- trigonal GaInSb₂ (P3m1), (11-20) slab, 4.5 Å thick: HSEsol CBM depth below vacuum 3.66 eV
- beta-Si₃N₄, (0001) slab, 4.4 Å thick: PBE0@PBE CBM depth below vacuum 3.86 eV [experimental value: Si3N4 (amorphous): electron affinity 2.1 eV]
- GaAl3N4 (P3m1), (11-20) surface, 6.3 Å film: PBE0@PBE CBM depth below vacuum 2.62 eV
- 3R-MoS₂, 2D form, number of layers: 3: revPBE (remark: doubtful) CBM depth below vacuum 4.23 eV [experimental value: MoS2 (P63/mmc): electron affinity 4 eV]
- rhombohedral Al₂O₃ (R3m), (11-20) slab, 9.1 Å thick: GGA-PBE CBM depth below vacuum 3.42 eV [experimental value: Al2O3 (phase not stated): electron affinity 1.92 eV]
- CsCl-type CsI (Pm-3m), (110) surface, 19.1 Å film: GGA-PBE CBM depth below vacuum 1.38 eV [experimental value: CsI (Pm-3m): electron affinity 0.1 eV]
- orthorhombic InLiSe₂, (010) slab, 12.6 Å thick: GGA-PBEsol CBM depth below vacuum 4.22 eV
- GaP, (110) slab, 11.6 Å thick: rSCAN CBM depth below vacuum 4.29 eV [experimental value: electron affinity 3.74 eV ((110) face, photoemission ionisation energy less the band gap)]
- PtS₂, 2D form: GGA-PBE CBM depth below vacuum 4.59 eV
- InSb, (110) slab, thickness of about 9 Å, with substitution of the outermost Sb by As: GGA-PBEsol CBM depth below vacuum 4.07 eV
- In2GaSb3 (Imm2), (010) surface, 20.7 Å film: HSE CBM depth below vacuum 4.14 eV
- ZrSnS4 (P2/m), sheet, 1 layer: PBE+D3(BJ) CBM depth below vacuum 6.25 eV
- tetragonal BeLiAs (P4/nmm), (001) slab, 12.1 Å thick: vdW-DF-C09 CBM depth below vacuum 1.86 eV
- tetragonal AlGaN₂ (P4/mmm), (110) slab, 8.3 Å thick: GGA-PBE CBM depth below vacuum 3.30 eV
- trigonal Al₃PAsSb (P3m1), (11-20) slab, 6.2 Å thick: DFT-LDA CBM depth below vacuum 5.13 eV
- cubic InN, (110) slab, 7.1 Å thick: GGA-PBE CBM depth below vacuum 4.60 eV [experimental value: InN (P63mc): electron affinity 5.8 eV (approximate value)]
- orthorhombic SnHfO₄ (Cmmm), (100) slab, 10.2 Å thick: optB88-vdW CBM depth below vacuum 6.68 eV
- alpha-cristobalite-like CO₂, (100) slab, 8.2 Å thick: DFT-LDA CBM depth below vacuum 4.28 eV
- ferroelectric LiTaO3 (R3c), (11-20) surface, 5.1 Å film: HSE06@PBE CBM depth below vacuum 1.84 eV
- A-La₂O₃, (0001) slab, 12.4 Å thick: r²SCAN+rVV10 CBM depth below vacuum 1.42 eV [experimental value: La2O3 (P-3m1): electron affinity 1.9 eV]
- Li2AgP (P63/mmc), (0001) surface, 7.7 Å film: PW91 CBM depth below vacuum 2.02 eV
- monoclinic AgBP₂S₆ (C2), 2D form, 1-layer-thick film: rVV10 CBM depth below vacuum 4.60 eV
- monoclinic Al₃GaAs₃Sb (Cm), (010) slab, 4.1 Å thick: PBE+D3(BJ) CBM depth below vacuum 3.77 eV
- Ga2Se3, (010) film, about 12 Å thick, with S for the outermost Se: PBE0@PBE CBM depth below vacuum 3.64 eV